Computed values

| crystal | symmetry | case | method | remark | result | expt. |
|---|---|---|---|---|---|---|
| Bi₄In₂CuAu | P3m1 | -1% equibiaxial strain in (0001) | N12 | - | theoretical band gap 0.00 eV | - |
| Ag₃AsO₄ (silver orthoarsenate) | P4̄3n | at a pressure of 8 GPa | r2SCAN meta-GGA | - | average volume per atom 13.5 Å3/atom | Ag3AsO4 (P-43n) at ambient pressure: volume 14.31 Å³/atom (diffraction) |
| Pb₄MgS₃Se₂ | I4/mmm | - | PET-OMAD-S (machine-learned potential) | - | bulk modulus K 47 GPa | - |
| AuCs₄H₃ | Fmmm | Fmmm-ordered | DFT (PBEsol) | - | energy difference ΔE with respect to the Pmmm ordered configuration 0.003 meV atom⁻¹ | - |
| C14H18Ag2Cl4N2 | C2/m | +3% biaxial strain in the (001) plane, other dimensions held | r2SCAN meta-GGA | - | theoretical min. direct gap 1.077 eV | - |
| InGa4P3Bi2 | R3m | - | MACE-MPA-0 (machine-learned potential) | - | lowest q = 0 optical phonon frequency ν_opt (minus sign if imaginary) 24.97 cm^-1 | - |
| CsGaCl3 | Pm-3m | - | MACE-MPA-0 (machine-learned potential) | - | formation enthalpy -1.48 eV per atom | - |
| stannite-type InMn₂CuSe₄ | - | [110] axis strained uniaxially by +1% | r2SCAN meta-GGA | - | hole effective mass (harmonic mean over directions) 0.734 m_e; maximum site-projected spin moment 4.358 μ_B; strain energy 0.403 meV atom⁻¹; uniaxial stress (tension positive) 0.528 GPa | - |
| Zr7Mo | I4/mmm | - | r2SCAN meta-GGA | - | theoretical density 6.977 g cm⁻³; average nearest-neighbour interatomic distance 2.999 Å; a-axis length 4.931 Å; unit cell dimension c 14.38 Å; average distance from the Zr site to its first coordination shell 3.205 Å | - |
| Al₄CuLuGe₂ | R3̄m | - | WC | doubtful: it includes the strain energy of another functional's geometry | formation enthalpy -0.33 eV per atom | - |
| InMo₃O₉ | P6mm | [0001] axis strained uniaxially by +1.2% | PBEsol+DMFT | - | maximum long-time d-shell magnetic moment in the paramagnetic phase 0.279 μ_B; largest instantaneous d-shell magnetic moment 1.574 μ_B; quasiparticle mass renormalization 1.386 | - |
| Sn₃TiS₄Se₄ | Pm | - | optB88-vdW | - | density of states within about 0.4 eV of the Fermi energy 0.275 states/eV per atom | - |